DFT results

[r2SCAN] ScMoO₂ (space group P2/c, #13): largest atomic magnetic moment = 1.59 Bohr magnetons, saturation magnetisation μ_0M_s = 0.00 T, magnitude of the spin polarisation of the Fermi-level density of states = 0.00 %, min(E_non-FM) − EFM = -278 meV per magnetic atom
[HSE06] GdRuO₄ (space group Pca2₁, #29): ΔHf = -2.0 eV per atom
[r2SCAN] TaNb₂C₃ (space group R3m, #160): V/N = 11 Å³ per atom
[r²SCAN+rVV10] FeTe (space group Cmme, #67): ΔHf = -0.1 eV per atom
[r2SCAN] Mn₃CdN (space group Pm3̄m, #221) (remark: the magnetic order is undecided): magnetic moment = 2.1 μB per atom
[HSE06] CaMg2N2 (space group P-3m1): calculated direct band gap = 3.25 eV [observed: band gap 3.25 eV (powder, optical reflectance)]
[r2SCAN] Fe₃O₄ (space group R3̄m, #166): calculated E_gap = 0.0 eV
[r2SCAN] CaMo₃P (space group P3̄m1, #164): magnetic moment = 0.0 μB per atom
[r2SCAN] Sc2TiSi3 (space group Cmcm): ΔHf = -0.8 eV per atom
[r2SCAN] Ni2Pd11Sb2 (space group C2/m): calculated density = 11.22 g/cm³, ΔE vs. competing phases = 37 meV per atom, cohesion energy = 4.18 eV per atom, DOS(EF) = 0.60 per eV per atom
[r2SCAN] Mg3O2 (space group I4/mmm): ΔHf = -2.2 eV per atom
[r2SCAN] VZnC (space group P3m1): ΔHf = -0.1 eV per atom
[HSE06] Mg₂TiNbO₅N (space group P1, #1): calculated direct band gap = 4.39 eV, bandgap calculated with spin–orbit coupling (SOC) = 4.34 eV
[r2SCAN] Ti4CoIr (space group P3m1): calculated E_gap = 0.0 eV
[r2SCAN] W₄CrFePtCu (space group I4/mmm, #139) (remark: the magnetic order is undecided): magnetic moment = 0.0 μB per atom
[r2SCAN] Hf₄Mn₃Co₂Ga₃ (space group C2/m, #12): ΔHf = -0.3 eV per atom
[PBEsol+DMFT at 600 K with a fixed double counting, paramagnetic] Co2TaGe (space group P63/mmc), double counting: fixed, bands: pbesol, kelvin: 600: DMFT gap in the paramagnetic phase = 0.0 eV, mass renormalisation factor within DMFT = 1.31, DMFT Sommerfeld coefficient per mole of formula units = 9.3 mJ/(mol K²), largest long-time local moment (z component, paramagnetic DMFT) = 0.16 Bohr magnetons, largest unscreened (instantaneous) local moment along one axis within DMFT = 1.41 Bohr magnetons
[PBEsol+DMFT at 600 K with a fixed double counting, paramagnetic] CoFeNb₂Te₄ (space group P3m1, #156), double counting: fixed, kelvin: 600: DMFT gap in the paramagnetic phase = 0.0 eV, mass renormalisation factor within DMFT = 1.80, DMFT Sommerfeld coefficient per mole of formula units = 20.1 mJ/(mol K²), largest long-time local moment (z component, paramagnetic DMFT) = 0.80 Bohr magnetons, largest unscreened (instantaneous) local moment along one axis within DMFT = 1.88 Bohr magnetons
[r²SCAN+rVV10] Nb3P4 (space group P63/mmc): calculated E_gap = 0.0 eV
[r2SCAN] Tl₂MoO₆ (space group C2/c, #15): ΔHf = -1.3 eV per atom
[r2SCAN] SrAl2SiO3N2 (space group P212121): bulk modulus B0 = 126 GPa
[r2SCAN] PtSi₂O₆ (space group P2₁/c, #14): magnetic moment = 0.0 μB per atom
[r2SCAN] CaLaCo₂N₂ (space group P4̄m2, #115): shear modulus of elasticity = 55 GPa, modulus of elasticity = 142 GPa
[r2SCAN] MnCoRhSb (space group F4̄3m, #216): V/N = 15 Å³ per atom